According to r²SCAN, orthorhombic Ba2Ag5Zn5 [Pmmm] has a volume of 21.3 Å³/atom. According to r²SCAN, tetragonal NpAm4O10 [I4/mmm] has a volume of 13.0 Å³/atom. At the r²SCAN+rVV10 level, Na2Mn2VTe6 [C2/m] shows a volume of 27.8 Å³/atom. According to r²SCAN, NiIrAu [P4/nmm] has a volume of 14.2 Å³/atom. According to r²SCAN, orthorhombic Mn3FeGe2 [Ibam] has a volume of 14.6 Å³/atom. According to r²SCAN, tetragonal BaIr2GaGe [P4/nmm] has a volume of 19.9 Å³/atom. According to r²SCAN, tetragonal CePt3Si [P4mm] has a volume of 18.4 Å³/atom. At the r²SCAN+U level, orthorhombic CuF2 [Pnma] shows a volume of 11.7 Å³/atom. As measured, CuF2 (P21/c) has a volume of 11.57 Å³/atom (diffraction).